Q: What does r2SCAN give for Mn₃FePd₄ (P4/mmm, No. 123) (remark: not the ground state)?
A: The D(E) averaged from about 0.2 eV below to about 0.2 eV above EF is 0.497 states/eV per atom, the degree of spin polarisation around EF is -53.84 %, the largest single-site spin moment (m_max) is 4.218 Bohr magnetons and the local orbital moment on the most magnetic species is 0.004 Bohr magnetons.

Task: estimate the PBEsol result for YPtSn (F-43m).
Answer: D(E) averaged from about 0.2 eV below to about 0.2 eV above EF 1.079 states/eV per atom, mean Fermi speed 2.900 10⁵ m/s, arithmetic mean of the Voigt and Reuss shear moduli 35.26 GPa, VRH-averaged elastic modulus E 95.05 GPa, elastic constant C11 166.3 GPa and elastic constant C12 73.05 GPa

Task: estimate the r2SCAN result for W₆InSn (Pm3̄, No. 200) (in the Nb₆InSn lattice).
Answer: D(E) averaged from about 0.2 eV below to about 0.2 eV above EF 0.597 states/eV per atom

Task: estimate the vdW-DF3-opt2 result for RuGe (Pnma).
Answer: D(E) averaged from about 0.2 eV below to about 0.2 eV above EF 0.839 states/eV per atom

Q: What does PBEsol give for HfCuSn (P6₃/mmc, No. 194)?
A: The D(E) averaged from about 0.2 eV below to about 0.2 eV above EF is 0.346 states/eV per atom.

Task: estimate the r2SCAN result for FeTi2Te4 (C2/m).
Answer: D(E) averaged from about 0.2 eV below to about 0.2 eV above EF 0.686 states/eV per atom

Task: estimate the r2SCAN result for La₂Rh₂PdSn₃ (Amm2, No. 38) (+2% (001) biaxial strain, out-of-plane dimension fixed).
Answer: D(E) averaged from about 0.2 eV below to about 0.2 eV above EF 0.665 states/eV per atom, ΔE vs. the undeformed cell 11.37 meV atom⁻¹ and direction-averaged in-plane stress σip (positive for tension) 3.670 GPa

Task: estimate the r2SCAN+SOC result for Au₂NiSn (R3m, No. 160) (+1.8% shear, axes [11̄00] and [0001]).
Answer: D(E) averaged from about 0.2 eV below to about 0.2 eV above EF 0.530 states/eV per atom and mean Fermi speed 6.369 10⁵ m/s

Task: estimate the optB86b-vdW result for CeNi (Pm-3m).
Answer: D(E) averaged from about 0.2 eV below to about 0.2 eV above EF 2.810 states/eV per atom, mean Fermi speed 1.697 10⁵ m/s and energy relative to the Cmcm phase 78.09 meV atom⁻¹

Task: estimate the BEEF-vdW result for Mo₂Co (I4/mcm, No. 140) (-0.75% uniaxial deformation along [110]).
Answer: D(E) averaged from about 0.2 eV below to about 0.2 eV above EF 1.129 states/eV per atom

Q: What does HSE06 give for BiInAs₂ (R3m, No. 160)?
A: The D(E) averaged from about 0.2 eV below to about 0.2 eV above EF is 0.403 states/eV per atom and the mean Fermi speed is 6.549 10⁵ m/s.

Task: estimate the r2SCAN result for Sc₂ZrAs₃ (I4/mmm, No. 139).
Answer: D(E) averaged from about 0.2 eV below to about 0.2 eV above EF 0.281 states/eV per atom

Q: What does HSE06 give for ZrTaSi (P6̄2m, No. 189)?
A: The D(E) averaged from about 0.2 eV below to about 0.2 eV above EF is 0.772 states/eV per atom.

Q: What does HISS give for Hf₅C₄O (R3̄m, No. 166)?
A: The D(E) averaged from about 0.2 eV below to about 0.2 eV above EF is 0.223 states/eV per atom.

Q: What does r2SCAN+SOC give for PtAg3 (I4/mmm)?
A: The D(E) averaged from about 0.2 eV below to about 0.2 eV above EF is 0.286 states/eV per atom and the mean Fermi speed is 9.108 10⁵ m/s.

Q: What does HSE06 give for InAlAsSb (P2₁/m, No. 11)?
A: The D(E) averaged from about 0.2 eV below to about 0.2 eV above EF is 0.269 states/eV per atom.

Task: estimate the PBEsol result for Sc4In3Se (Cmmm).
Answer: D(E) averaged from about 0.2 eV below to about 0.2 eV above EF 0.645 states/eV per atom

Q: What does HSE06 give for CdZrCu₄ (F4̄3m, No. 216)?
A: The D(E) averaged from about 0.2 eV below to about 0.2 eV above EF is 0.122 states/eV per atom.

Task: estimate the r2SCAN+rVV10 result for tungsten oxydichloride (C2/m, No. 12) (under 6 GPa).
Answer: D(E) averaged from about 0.2 eV below to about 0.2 eV above EF 0.225 states/eV per atom

Q: What does r2SCAN give for Zn4GeTeSe4 (I4/m)?
A: The D(E) averaged from about 0.2 eV below to about 0.2 eV above EF is 0.150 states/eV per atom.

Task: estimate the PBEsol+SOC result for RbLiCoSe₂ (I4̄m2, No. 119) (in the RbLiCdSe₂ lattice).
Answer: D(E) averaged from about 0.2 eV below to about 0.2 eV above EF 0.546 states/eV per atom, largest single-site spin moment (m_max) 2.237 Bohr magnetons and maximum absolute m_orb over all atomic sites 0.165 Bohr magnetons

Q: What does rVV10 give for L21 MnCo₂Ge?
A: The D(E) averaged from about 0.2 eV below to about 0.2 eV above EF is 0.318 states/eV per atom, the mean Fermi speed is 5.058 10⁵ m/s, the degree of spin polarisation around EF is 99.16 % and the largest single-site spin moment (m_max) is 2.948 Bohr magnetons.
Experimentally, it has an ordered moment of 3.25 μB (for Mn, XMCD).

Task: estimate the LDA result for PtNi₆Cu (P4/mmm, No. 123).
Answer: D(E) averaged from about 0.2 eV below to about 0.2 eV above EF 1.523 states/eV per atom, degree of spin polarisation around EF -63.27 % and largest single-site spin moment (m_max) 0.556 Bohr magnetons

Q: What does r2SCAN give for AuSnBi (C2, No. 5)?
A: The D(E) averaged from about 0.2 eV below to about 0.2 eV above EF is 0.434 states/eV per atom.

Q: What does HSEsol give for Mn2Zr2CSi2 (I4/mmm)?
A: The D(E) averaged from about 0.2 eV below to about 0.2 eV above EF is 0.348 states/eV per atom, the degree of spin polarisation around EF is -30.93 % and the largest single-site spin moment (m_max) is 3.320 Bohr magnetons.

Q: What does PBEsol give for TiRuRhTl (F4̄3m, No. 216)?
A: The D(E) averaged from about 0.2 eV below to about 0.2 eV above EF is 0.190 states/eV per atom, the mean Fermi speed is 3.441 10⁵ m/s, the arithmetic mean of the Voigt and Reuss shear moduli is 73.97 GPa, the VRH-averaged elastic modulus E is 198.1 GPa, the elastic constant C11 is 284.5 GPa and the elastic constant C12 is 165.5 GPa.

Task: estimate the HSE03 result for Sc3Rh2Pt (P4/mmm) (remark: doubtful).
Answer: D(E) averaged from about 0.2 eV below to about 0.2 eV above EF 0.363 states/eV per atom

Q: What does PBEsol give for Ta₃V₂CN₄ (P3m1, No. 156)?
A: The D(E) averaged from about 0.2 eV below to about 0.2 eV above EF is 0.358 states/eV per atom.

Task: estimate the PBEsol result for Ir₅Si₃ (Cmmm, No. 65).
Answer: D(E) averaged from about 0.2 eV below to about 0.2 eV above EF 0.290 states/eV per atom

Task: estimate the r2SCAN+SOC result for La₅CSe₄ (I4, No. 79).
Answer: D(E) averaged from about 0.2 eV below to about 0.2 eV above EF 0.490 states/eV per atom

Task: estimate the sX-LDA result for L12 TaRh₃.
Answer: D(E) averaged from about 0.2 eV below to about 0.2 eV above EF 0.372 states/eV per atom and mean Fermi speed 7.466 10⁵ m/s

Q: What does MS-PBEl give for V₂MoO₆ (P3̄1m, No. 162) (in the Nb₂MoO₆ lattice)?
A: The D(E) averaged from about 0.2 eV below to about 0.2 eV above EF is 0.307 states/eV per atom, the degree of spin polarisation around EF is 100 % and the largest single-site spin moment (m_max) is 1.560 Bohr magnetons.